Q: What does PET-OMat-S+D3(BJ) (machine-learned potential) give for YAgTe2 [P-3m1]?
A: The volume is 27.5 Å³ per atom.

Task: estimate the PET-MAD-S 1.6 (machine-learned potential) result for In4P [P-3m1].
Answer: volume 25.5 Å³ per atom

Q: What does r²SCAN+D3(BJ) give for Pt5S8Se2 [P-3m1] (pressure: 0.5 GPa)?
A: The volume is 18.7 Å³ per atom.

Task: estimate the PBEsol result for Nb3MoRu2 [P4/mmm] ((001) plane strained biaxially by +1%).
Answer: volume 15.9 Å³ per atom

Q: What does PBEsol give for MgCu2TiTe4 [Pmm2]?
A: The volume is 28.1 Å³ per atom.

Task: estimate the HSE06 result for Na2ZnSiS4 [I-4] (at 2 GPa).
Answer: volume 21.1 Å³ per atom

Task: estimate the r2SCAN result for InAl2P2As [Imm2].
Answer: volume 22.9 Å³ per atom

Q: What does SCAN give for RuAl2 [I4/mmm]?
A: The volume is 13.5 Å³ per atom.

Task: estimate the MACE-MPA-0 (machine-learned potential) result for U3Si [I4/mmm].
Answer: volume 18.9 Å³ per atom
When U3Si (Pm-3m) is measured, the volume is 20.52 Å³/atom (diffraction).

Q: What does r²SCAN+D3(BJ) give for S [I4/mmm]?
A: The volume is 22.1 Å³ per atom.
When S (Fddd) is measured, the volume is 25.52 Å³/atom (diffraction).

Q: What does PET-MAD-S 1.6 (machine-learned potential) give for Ca2MoO4 [I4/mmm]?
A: The volume is 12.9 Å³ per atom.

Q: What does SOGGA give for MgPt4Zn3 [I4/mmm] ((100) plane strained biaxially by +2.4%)?
A: The volume is 14.4 Å³ per atom.

Q: What does PBEsol give for Mg2LuSbO6 [R3]?
A: The volume is 11.5 Å³ per atom.

Q: What does r2SCAN give for Li2PbF6 [R3]?
A: The volume is 12.2 Å³ per atom.

Task: estimate the r2SCAN result for Zr5Sn2C3 [R-3m].
Answer: volume 17.1 Å³ per atom

Q: What does r2SCAN give for YGaN2 [R-3m]?
A: The volume is 12.0 Å³ per atom.

Q: What does r2SCAN give for CoPb [C2/m]?
A: The volume is 17.8 Å³ per atom.

Q: What does PBEsol give for AgBC4PN3 [R3m]?
A: The volume is 20.0 Å³ per atom.

Q: What does MACE-MPA-0 (machine-learned potential) give for wurtzite-stannite Cu2ZnSiSe4?
A: The volume is 21.9 Å³ per atom.

Task: estimate the SevenNet-0 (machine-learned potential) result for MgV2O4 [I4_1/amd] (pressure: 2.5 GPa) (remark: doubtful).
Answer: volume 11.0 Å³ per atom
In the lab, MgV2O4 (Fd-3m) at ambient pressure shows a volume of 10.66 Å³/atom (diffraction).

Task: estimate the PBEsol result for scheelite-type ScVO4 [I41/a] (+1% biaxial strain in the (001) plane).
Answer: volume 10.4 Å³ per atom
When unstrained ScVO4 (I41/amd) is measured, the volume is 11.79 Å³/atom (296 K, diffraction).

Q: What does PET-OMAD-S (machine-learned potential) give for LuWO4 [Cmmm] (remark: doubtful: it relaxed to a cell whose proportions differ from the given one's by over 8%)?
A: The volume is 12.6 Å³ per atom.

Q: What does GFN1-xTB (tight binding) give for Pd [Fm-3m]?
A: The volume is 15.8 Å³ per atom.
When it is measured, the volume is 14.75 Å³/atom (diffraction).

Task: estimate the SG4 result for SrLaN [P4/nmm].
Answer: volume 29.4 Å³ per atom